First-principles data

- marcasite-type RuTe2 (Pnnm), (010) surface, 6.4 Å film: HSE06@PBE calculated VBM–CBM gap 0.3 eV; vs experiment: bulk RuTe2 (Pa-3): band gap 0.39 eV (single crystal, optical absorption)
- gamma′-Cu3Al: PET-OMAD-S (machine-learned potential) formation energy from the elements -0.2 eV atom⁻¹; vs experiment: Cu3Al (phase not stated): formation enthalpy -16.8 kcal/mol, or -0.182 eV/atom (298 K)
- NaNiSe2 (C2/c): GGA-PBEsol a-axis length 6.872 angstrom, unit cell dimension b 9.867 angstrom, c 5.289 angstrom, density 4.815 g cm⁻³, average nearest-neighbor distance 2.476 angstrom, conventional unit cell angle β 112.8 deg
- MgZn3Sn2O8 (No. 166): r²SCAN+D3(BJ)-ATM calculated VBM–CBM gap 1.4 eV
- PtZnSn2 (No. 164): GGA-PBE (remark: without LO-TO splitting) highest Γ-point phonon frequency 204 cm^-1
- CrCS (Pmn21), (100) surface, 7.2 Å film: GGA-PBEsol (remark: doubtful) near-Fermi-level density of states (DOS, window half-width ≈ 0.2 eV) 0.466 states/eV per atom
- MgZnSSe (11-20) surface (No. 156), film 8.1 angstroms in thickness: PBE0@PBE calculated VBM–CBM gap 4.3 eV
- Bi3SbSe3Te3 (010) surface (No. 8), film 4.2 angstroms in thickness: SCAN VBM depth below vacuum 5.1 eV
- KMnS2 (No. 15): LDA (remark: doubtful: it includes the strain energy of another functional's geometry) formation energy from the elements -0.9 eV atom⁻¹
- Sc8AlGaN10 (P-1): SevenNet-0 (machine-learned potential) formation energy from the elements -1.7 eV atom⁻¹
- antimonselite (Sb2Se3), nanosheet, 2-layer-thick film: optB88-vdW cleaving energy 0.5 J m-2
- BaSb2O6 (P-31m), (11-20) surface, 5.4 Å film: GGA-PBE average nearest-neighbor distance 2.002 angstrom, extent of the slab's atomic coordinates along the surface normal 4.419 angstrom, shortest interatomic distance d_min 1.862 angstrom
- PbSiGe2 (11-20) surface (No. 160), film 8.3 angstroms in thickness: LDA work function φ 4.6 eV
- NbMoN2 (No. 194), O_N defect, on 1 of 16 sublattice sites: GGA-PBE near-Fermi-level density of states (DOS, window half-width ≈ 0.4 eV) 0.363 states/eV per atom
- TaAl (10-10) surface (No. 166), film 4.2 angstroms in thickness: GGA-PBE work function φ 4.0 eV
- In2GaAlO6 (P-6m2), neutral Al-on-In antisite, 30-atom cell: PBE0@PBE calculated maximum bandgap in the neighbourhood of the Fermi energy 4.101 eV, calculated highest occupied to lowest unoccupied eigenvalue gap 4.101 eV